Simulation summary

formula	space group	case	functional	result	expt.
Nb2MoReSeS7	-	sheet, -1.5% biaxial strain in its plane	revPBE	density of states within about 0.2 eV of the Fermi energy 0.390 states/eV per atom	-
rutile titanium dioxide	-	+2.4% uniaxial strain along [001]	GGA-PBE	lowest zone-centre optic mode frequency (negative when imaginary) -147.6 cm^-1; mean electronic dielectric constant ε∞ 8.124; directionally averaged long-wavelength refractive index 2.850	unstrained TiO2 (rutile, P42/mnm): electronic permittivity = 7, refractive index = 2.62 (smaller of the two principal indices)
IrRuNi2Si4	Pm	-	GGA-PBEsol	ΔHf -0.6 eV atom⁻¹	-
PbSiO4	Cmmm	on the lattice of HfSiO4	HSE	theoretical minimum direct band gap 2.080 eV	-
Ag2ClF	P4/mmm	-	GGA-PBE	bulk elastic modulus 47 GPa	-
magnesium metastannate	R3m	-2% biaxial strain in the (0001) plane	rev-vdW-DF2	strain energy per atom 13.45 meV/atom; mean in-plane stress σ∥ (positive = tensile) -7.801 GPa	-
CaFeO2	P4/mmm	-	GGA-PBEsol	volume 11 Å3/atom	volume = 12.69 Å³/atom (diffraction)
GeSi3O8	P312	-	MACE-MPA-0+D3(BJ) (machine-learned potential)	ΔHf -2.7 eV atom⁻¹	-
Li2TaVO6	R3	+1% uniaxial strain along [0001]	MACE-MPA-0 (machine-learned potential)	strain energy per atom 0.571 meV/atom; applied uniaxial stress (σ > 0 for tension) 1.756 GPa	-
HfTi2VO8	Pmmm	-	MACE-MPA-0 (machine-learned potential)	lowest zone-centre optic mode frequency (negative when imaginary) -167.4 cm^-1	-
NaMnF4	P21/c	+3% biaxial strain in the (001) plane	GGA-PBE	maximum distance from Mn to its first-shell neighbors 1.897 Å; strain perpendicular to the (001) plane -2.195 %	-
HfWTi2O8	Pmmm	-	GGA-PBE	volume 12 Å3/atom	-